Calculated properties

- Tl3NbO4 (space group Imm2), under 4 GPa: DFT (PBEsol) calculated smallest direct gap 2.360 eV
- BiNbO4 (space group Cmc21), biaxially strained by +2% in the (001) plane, cell otherwise fixed: HSE06 hybrid DFT calculated smallest direct gap 3.909 eV [measured: BiNbO4 (P-1): optical gap = 3.36 eV (at an unstated temperature, by diffuse reflectance, on a polycrystal)]
- tetragonal KN3 (space group I4/mcm), uniaxial strain ∥ [100]: -2%: DD-r²SCANH calculated smallest direct gap 7.676 eV
- In2O3 (space group Pbcn), uniaxial strain ∥ [010]: +1.5%: evGW0@PBEsol calculated smallest direct gap 1.827 eV [measured: unstrained In2O3 (Ia-3): band gap = 2.6 eV]
- BeZn3S4 (space group P-43m): GLLB-SC calculated smallest direct gap 4.554 eV
- MgCdO2 (space group R3m): LAK calculated smallest direct gap 1.312 eV
- Zn3S2Te (space group I-4m2), uniaxial strain ∥ [001]: -0.5%: DD-RSH-CAM calculated smallest direct gap 2.496 eV
- LaVO4 (space group I41/a), I41/a symmetry prior to optimization: BEEF-vdW calculated smallest direct gap 3.058 eV